DFT results

crystal, space group, system, functional, result, measured
nickeline (NiAs), P63/mmc, started as P63/mmc, PBE, cell length a 3.648 Å; cell length c 5.050 Å; density 7.626 g/cm3; mean nearest-neighbor separation 2.455 Å; shortest interatomic distance involving Ni 2.455 Å, "a = 3.602, c = 5.009 Å (nickeline), density 7.79 g/cm³ (nickeline)"
ScInO₃, #156, -, WC, average volume per atom 11.6 Å³ per atom, -
B2 YZn, Pm-3m, -, PBE, average volume per atom 22.8 Å³ per atom, volume 22.56 Å³/atom (diffraction)
ReNb₂TaS₈, #10, -, LDA, density of states within about 0.4 eV of the Fermi energy 0.499 states/eV per atom, -